- BaMgGa3, (100) slab, about 14 Å thick: r²SCAN theoretical bandgap energy 0.0 eV
- Sc4RuAg3 [P4/mmm, No. 123]: HSE06 theoretical bandgap energy 0.0 eV
- NbC [Amm2, No. 38]: HSE06 theoretical bandgap energy 0.0 eV; vs measured: NbC (Fm-3m): band gap 0 eV (a metal, no gap)
- VWO5 [C2/c]: r²SCAN theoretical bandgap energy 0.0 eV
- MnCo3Al4(110) slab [P4/mmm, No. 123], 4.0 Å film: PBEsol+DMFT theoretical bandgap energy 0.0 eV
- ordered Mg0.2Cd0.8Se, (010) slab, about 9 Å thick ({110} on the underlying cubic axes): HISS theoretical bandgap energy 2.9 eV
- AgPbSeF(100) slab [P4/nmm, No. 129], 12.3 Å film: HSE06 theoretical bandgap energy 2.1 eV
- CsBeF3 [P212121], (100) surface, 9.6 Å film: sX-LDA theoretical bandgap energy 8.2 eV
- ZrTaAlC(10-10) slab [P63mc, No. 186], 10.9 Å film: r²SCAN theoretical bandgap energy 0.0 eV
- CrSCl [Pmmn, No. 59], 2D sheet, 1 layer: HSE12 theoretical bandgap energy 2.5 eV
- Li2HCl [R-3m], (11-20) surface, 8.3 Å film: HSE06@PBE theoretical bandgap energy 4.6 eV
- CsVMo2O8, (10-10) slab, about 15 Å thick, with W for the outermost Mo: PBEsol theoretical bandgap energy 0.0 eV
- Sr2LaIr6Si6 [Fmmm, No. 69]: BLYP theoretical bandgap energy 0.0 eV
- Ta3Nb4 [I4/mmm, No. 139]: r²SCAN theoretical bandgap energy 0.0 eV
- Ru3Ir2NiAl2, (110) film, about 8 Å thick (on the ordered crystal's own axes): HSE03 theoretical bandgap energy 0.0 eV
- HfSb2(101) slab [I4/mcm, No. 140], 9.0 Å film: HSE06 theoretical bandgap energy 0.0 eV